{"compound": "Fe2P3O10", "space_group": "P21/m", "method": "r²SCAN+U", "density ρ [g/cc]": 3.47, "formation energy with respect to competing phases [meV per atom]": 8}
{"compound": "K2SiTe4", "space_group": "P2_1/c, monoclinic", "method": "HSEsol", "cell volume per atom [Å³ per atom]": 36.1}
{"compound": "chalcopyrite CdSnP2", "space_group": "I-42d", "method": "r²SCAN+rVV10", "relative energy of the α-NaFeO2-type phase [meV per atom]": 173}
{"compound": "quadruple perovskite Fe4Cu3LaO12", "method": "r²SCAN+U", "net magnetic moment μ [μ_B/atom]": 0.00}
{"compound": "Pd3Au2Bi", "space_group": "P-3m1", "system": "(10-10) surface", "method": "r²SCAN", "remark": "perhaps lowered by a distortion", "surface energy γ [J/m²]": 1.05}
{"compound": "Al2NiHf6", "space_group": "P-62m, hexagonal", "system": "(11-21) face, no spin", "method": "r²SCAN", "surface energy γ [J/m²]": 2.00}
{"compound": "Zr3Li5S8", "space_group": "R-3m, rhombohedral", "method": "r²SCAN", "net magnetic moment μ [μ_B/atom]": 0.00}
{"compound": "IrGe2", "space_group": "Fm-3m", "system": "(331) surface", "method": "r²SCAN", "electron work function [eV]": 4.73}
{"compound": "Mg2Cd2TeSe3", "space_group": "C2", "method": "r²SCAN+rVV10", "bulk modulus B0 [GPa]": 49}
{"compound": "Mg2BaS3", "space_group": "Immm, orthorhombic", "method": "r²SCAN", "theoretical band-gap energy [eV]": 2.40}
{"compound": "stannite CdCu2SiTe4", "space_group": "I-42m, tetragonal", "method": "r²SCAN+rVV10", "density ρ [g/cc]": 5.86, "formation energy with respect to competing phases [meV per atom]": 8, "E_coh [eV atom⁻¹]": 3.26, "measured": "density 5.86 g/cm³ (stannite, 300 K, X-ray)"}
{"compound": "CdGeP2 chalcopyrite", "system": "(103) face", "method": "r²SCAN+rVV10", "surface energy γ [J/m²]": 0.92}
{"compound": "Cu3SiO4", "space_group": "P4/n, tetragonal", "method": "r²SCANh", "maximum on-site magnetic moment [μ_B]": 0.71, "saturation magnetic polarisation Js [T]": 0.00, "energy advantage of parallel spin alignment over the best alternative arrangement [meV per magnetic atom]": -2}
{"compound": "Ag5La4Ba", "space_group": "P4/mmm, tetragonal", "method": "r²SCAN", "cell volume per atom [Å³ per atom]": 28.9}
{"compound": "Magnéli phase V5O9", "method": "r²SCAN", "cell volume per atom [Å³ per atom]": 10.0, "measured": "volume 10.09 Å³/atom (diffraction)"}
{"compound": "Gd2S3-type Y2O3", "method": "diffusion Monte Carlo on cohesion (with LDA's fixed nodes)", "DMC atomization energy per atom [eV atom⁻¹]": 7.20, "measured": "Y2O3 (Ia-3): cohesive energy 7.21 eV per atom (with the zero-point motion left in, extrapolated to 0 K, from enthalpies of formation and atomisation)"}
{"compound": "LiCN", "space_group": "Pnma, orthorhombic", "system": "(011) face", "method": "r²SCAN", "E_vac − E_VBM [eV]": 7.55}
{"compound": "RhMnSi", "space_group": "Pnma, orthorhombic", "method": "r²SCAN", "net magnetic moment μ [μ_B/atom]": 1.28}
{"compound": "C3N3F3", "space_group": "C2/c, monoclinic", "method": "r²SCAN+D4", "theoretical band-gap energy [eV]": 5.30}
{"compound": "Fe2MgBa2B2P4O18", "space_group": "P1, triclinic", "method": "PBEsol+DMFT at 600 K, paramagnetic", "maximum root-mean-square z component of the instantaneous local moment in DMFT [μ_B]": 3.89, "largest persistent on-site moment along one axis in the paramagnetic DMFT solution [μ_B]": 3.87, "paramagnetic DFT+DMFT gap [eV]": 3.48}
{"compound": "AlNbHf2", "space_group": "Fm-3m, cubic", "method": "r²SCAN", "bulk modulus B0 [GPa]": 132}
{"compound": "InCuEr", "space_group": "P-62m, hexagonal", "method": "r²SCAN", "remark": "4f moments left out", "net magnetic moment μ [μ_B/atom]": 0.00}
{"compound": "zinc-blende BP", "space_group": "F-43m", "method": "diffusion Monte Carlo on cohesion (with LDA's fixed nodes, against r²SCAN)", "change in cohesive energy on going from DFT to diffusion QMC [eV atom⁻¹]": -0.08}
{"compound": "Be2SiO4", "space_group": "R-3, rhombohedral", "method": "r²SCAN+rVV10", "remark": "without LO-TO splitting", "maximum zone-center phonon frequency (no LO-TO splitting) [1/cm]": 1035}
{"compound": "SiSe", "space_group": "Cmc2_1, orthorhombic", "method": "a fit to the RPA's screening (on r²SCAN's bands)", "screening wave vector [Å⁻¹]": 1.19}
{"compound": "PdSe", "space_group": "P42/m", "method": "G₀W₀@HSE06 with spin-orbit coupling", "E_inv (G0W0, negative for inverted bands) [eV]": 0.86, "G0W0 class margin [eV]": 0.86}
{"compound": "Rh2YSi2", "space_group": "I4/mmm, tetragonal", "method": "r²SCAN", "density ρ [g/cc]": 7.17, "formation energy with respect to competing phases [meV per atom]": -101, "E_coh [eV atom⁻¹]": 6.06, "N(EF) [per eV per atom]": 0.44}
{"compound": "SnV2O6", "space_group": "C2/m", "method": "spin-polarised G₀W₀@HSE06 (with r²SCAN+U's spin-orbit coupling added)", "conduction band edge spin splitting (HSE06+G0W0 with SOC) [eV]": 0.00, "QP band gap Eg (G0W0/HSE06, with SOC) [eV]": 2.35, "energy of the lowest unoccupied d state above the CBM (G0W0 on HSE06, with SOC) [eV]": 0.00}
{"compound": "MnHf3N", "space_group": "Cmcm, orthorhombic", "system": "double counting: fixed, kelvin: 600", "method": "r²SCAN+DMFT at 600 K with a fixed double counting, paramagnetic", "DMFT-calculated electronic gap of the paramagnet [eV]": 0.0, "maximum root-mean-square z component of the instantaneous local moment in DMFT [μ_B]": 2.23}
{"compound": "Ti3FeAs2", "space_group": "P21/m", "method": "r²SCAN", "cell volume per atom [Å³ per atom]": 15.1}
{"compound": "GaInZnS4", "space_group": "I-4, tetragonal", "method": "r²SCAN", "bulk modulus B0 [GPa]": 44}
{"compound": "AgCuAl2Se4", "space_group": "I-42m", "method": "HSE06", "net magnetic moment μ [μ_B/atom]": 0.00}